Calculated properties

Within DFT (r2SCAN), Li5OCl3 (P4/mmm) is found to have a compression modulus of 42 GPa.

cubic spinel ZnIn2S4 was studied in HSE06+D3, where its calculated minimum direct band gap equals 2.74 eV, its theoretical density equals 4.83 g/cc and its formation energy with respect to competing phases equals -17 meV per atom. Measurements on ZnIn2S4 (Fd-3m) find a density of 4.74 g/cm³ (spinel, prepared at 40 kbar and 670 K, quenched). Measurements on ZnIn2S4 (hexagonal, P63mc) find an optical gap of 2.44 eV (powder, hydrothermal flower-like particles about 1 um across, approximate value, UV-vis diffuse reflectance).

Ca2RuO3Cl (Pc) was studied in r²SCAN+rVV10, where its theoretical density equals 4.41 g/cc, its formation energy with respect to competing phases equals 209 meV per atom and its atomisation energy per atom equals 5.24 eV per atom.

Within rev-vdW-DF2, Se8IBr (P1) is found to have a formation energy per atom of 0.00 eV per atom.

KMn3CuP3 (Pmm2) was studied in DFT (r2SCAN) (remark: the magnetic order is undecided), where its largest site-resolved magnetic moment equals 3.70 μ_B, its magnetic polarization J equals 0.31 T, its spin polarization ratio at the Fermi energy (absolute value) equals 77 % and its energy of the lowest non-ferromagnetic order relative to the ferromagnetic state equals -211 meV per magnetic atom.

Within r²SCAN+rVV10, MgHgBr2 (P-3m1) is found to have a total magnetic moment per atom of 0.00 Bohr magnetons per atom.

Within r²SCAN+rVV10, K2Ni3S4 (Fddd) is found to have a total magnetic moment per atom of 0.00 Bohr magnetons per atom.

Na2CrMoS4 (P3m1) was studied in r²SCANh, where its largest site-resolved magnetic moment equals 2.80 μ_B, its magnetic polarization J equals 0.00 T and its energy of the lowest non-ferromagnetic order relative to the ferromagnetic state equals -67 meV per magnetic atom.

Li3SbS4 (P-43m) was studied in DFT-PBE, where its formation energy per atom equals -0.79 eV per atom.

Within DFT (r2SCAN), SrMg2Al2N4 (Cm) is found to have a theoretical density of 3.69 g/cc and an atomisation energy per atom of 4.76 eV per atom.

Ga2AlS3Cl3 (Pc) was studied in DFT-PBE, where its volume equals 28.9 Å3/atom.

Bi2Zn3Te6 (P31m) was studied in r²SCAN+D4, where its formation energy per atom equals -0.35 eV per atom.

Within r²SCAN+rVV10, γ-Fe2WO6 is found to have a volume of 10.4 Å3/atom. When it is measured, the volume is 10.59 Å³/atom (diffraction).

Within r²SCAN+U, Mn2V4O13 (C2) is found to have a largest site-resolved magnetic moment of 3.22 μ_B, a magnetic polarization J of 0.00 T and an energy of the lowest non-ferromagnetic order relative to the ferromagnetic state of -1 meV per magnetic atom.

Within r²SCAN+rVV10, Ni3(TeO3)2Br2 (R-3m) is found to have a volume of 16.9 Å3/atom.

Cs2RuCl4F2 (I4/mmm) was studied in r²SCAN+rVV10, where its formation energy per atom equals -1.95 eV per atom.